Simulation summary

HSE06+D3 run on In2TeO6 [P42/mnm] finished: ΔH_f = -1.46 eV/atom
r²SCAN+rVV10 run on Ba5Te2O11 [Immm, No. 71] finished: ΔH_f = -2.44 eV/atom
r²SCAN+rVV10 run on Cs2PtH4 [P42/mnm, No. 136] finished: ΔH_f = -0.48 eV/atom
r²SCAN+D4 run on ThZrIr2Sb2 [I-42d, No. 122] finished: ΔH_f = -1.03 eV/atom
DFT-r2SCAN run on Pr3Mg2Pd6 [Im-3m, No. 229] finished: ΔH_f = -0.75 eV/atom
r²SCAN+rVV10 run on ThSiTe [P4/nmm, No. 129] finished: ΔH_f = -0.99 eV/atom
DFT-r2SCAN run on Au3RhCl6 [R-3, No. 148] finished: ΔH_f = -0.55 eV/atom
DFT-r2SCAN run on LaAlSi [P-6m2, No. 187] finished: ΔH_f = -0.73 eV/atom
DFT-r2SCAN run on Pd4PtSbP [P4/mmm] finished: ΔH_f = -0.44 eV/atom
DFT-r2SCAN run on HfSiAs [Pnma, No. 62] finished: ΔH_f = -0.71 eV/atom
DFT-r2SCAN run on Y2PaPO4 [R-3m, No. 166] finished: ΔH_f = -3.46 eV/atom
r²SCAN+rVV10 run on CaCoN [P42/mmc, No. 131] finished: ΔH_f = -0.73 eV/atom
vdW-DF3-opt2 run on IrSeI [P63mc, No. 186] finished: ΔH_f = -0.10 eV/atom
r²SCAN+rVV10 run on Ca3PtN [Pm-3m, No. 221] finished: ΔH_f = -0.87 eV/atom
DFT-r2SCAN run on Hf15NbNi16Sn16 [I-43m, No. 217] finished: ΔH_f = -0.66 eV/atom
optB86b-vdW run on NbWSeS3 [Pm, No. 6] finished: ΔH_f = -0.94 eV/atom
r²SCAN+rVV10 run on Rb2LiScCl6 [Fm-3m] finished: ΔH_f = -2.42 eV/atom
DFT-r2SCAN run on HfTaN2 [R-3m] finished: ΔH_f = -1.44 eV/atom
r²SCAN+rVV10 run on NbReO6 [P4, No. 75] finished: ΔH_f = -2.19 eV/atom
DFT-r2SCAN run on Na3BaAcO4 [Cm, No. 8] finished: ΔH_f = -2.28 eV/atom
r²SCAN+rVV10 run on PbTi2O6 [P-31m, No. 162] finished: ΔH_f = -2.58 eV/atom
DFT-PBEsol run on Sc2Co3Si5 [P4/mnc, No. 128] finished: ΔH_f = -0.82 eV/atom
DFT-PBE run on α-Sn finished: ΔH_f = 0.00 eV/atom [expt.: formation enthalpy = -2 kJ/mol (α, cubic, relative to β-Sn)]
DFT-r2SCAN run on B2 RhAl [Pm-3m], no spin finished: ΔH_f = -1.17 eV/atom [expt.: RhAl (Pm-3m): formation enthalpy = -212.7 kJ/mol (powder, direct synthesis calorimetry)]
DFT-r2SCAN run on Th5Ni4B5C5 [P4/n, No. 85], spin polarisation off finished: ΔH_f = -0.52 eV/atom
DFT-r2SCAN run on Pd8P [Cmmm, No. 65] finished: ΔH_f = -0.24 eV/atom
DFT-PBEsol run on Y2Rh5B2Sb [P4/mbm, No. 127] finished: ΔH_f = -0.82 eV/atom
DFT-r2SCAN run on Hf7N8 [R-3m, No. 166] finished: ΔH_f = -1.82 eV/atom
DFT-HSE06 run on YTaON2 [Cc, No. 9] finished: ΔH_f = -2.06 eV/atom
DFT-r2SCAN run on Mo3Ge4Si2 [Pnma, No. 62] finished: ΔH_f = -0.26 eV/atom
HSE06+D3 run on KAs4O6F [C2/m, No. 12] finished: ΔH_f = -1.44 eV/atom
DFT-r2SCAN run on HgWO4 [C2/c, No. 15] finished: ΔH_f = -1.71 eV/atom [expt.: formation enthalpy = -937 kJ/mol (298 K)]